## Ba<sub>3</sub>SrAu<sub>2</sub>O (C2/m), +1% strain applied along the [010] axis
DFT-r2SCAN results
atomic volume: 32.2 A^3/atom

## SrHOI (P6<sub>3</sub>mc)
DFT-HSE06 results
atomic volume: 22.9 A^3/atom

## CuNb2O6 (C2/m)
DFT-HSE06 results
remark: not the ground state
atomic volume: 12.1 A^3/atom
experiment: CuNb2O6 (Pbcn): volume = 11.26 Å³/atom (diffraction)

## TiCr2NbO8 (C222)
DFT-r2SCAN results
atomic volume: 11.4 A^3/atom

## TiCo<sub>6</sub>Al<sub>6</sub> (Immm), +1% biaxial strain parallel to (001)
DFT-PBEsol results
atomic volume: 12.6 A^3/atom

## CuScSeTe (R3m), -4.5% strain applied along the [11-20] axis
DFT-PBEsol results
atomic volume: 26.0 A^3/atom

## ordered Hf<sub>0.5</sub>Ti<sub>0.5</sub>ZrO (P1), under an applied pressure of 6 GPa
DFT-PBEsol results
atomic volume: 14.2 A^3/atom

## C<sub>12</sub>H<sub>8</sub>N<sub>2</sub>Se<sub>4</sub> (P-1)
rVV10 results
atomic volume: 12.3 A^3/atom

## ordered In<sub>0.75</sub>Ga<sub>0.25</sub>As<sub>0.75</sub>Sb<sub>0.25</sub> (P4/mmm)
r²SCAN+rVV10 results
atomic volume: 23.3 A^3/atom

## SiCl<sub>3</sub> (R-3), under an applied pressure of 1.5 GPa
rev-vdW-DF2 results
atomic volume: 25.3 A^3/atom

## MgHgTe2 (Pmn21), +0.75% uniaxial strain along [010]
DFT-r2SCAN results
atomic volume: 34.7 A^3/atom

## Mn<sub>2</sub>Ga<sub>3</sub> (P-3m1)
DFT (LDA) results
atomic volume: 13.9 A^3/atom

## C<sub>6</sub>HF<sub>5</sub>O (Cc), -1% strain applied along the [100] axis
r²SCAN+D3(BJ)-ATM results
atomic volume: 11.1 A^3/atom
experiment: unstrained C6HF5O (Cc): volume = 12.02 Å³/atom (292 K, diffraction)

## Bi<sub>3</sub>O (P6<sub>3</sub>/mcm)
HSE12s+SOC results
atomic volume: 24.1 A^3/atom

## RhIn3 (P42/mnm)
DFT-r2SCAN results
atomic volume: 22.3 A^3/atom

## Ru2AgCu4 (R3m), +0.75% biaxial strain in the (0001) plane
DFT-r2SCAN results
atomic volume: 13.2 A^3/atom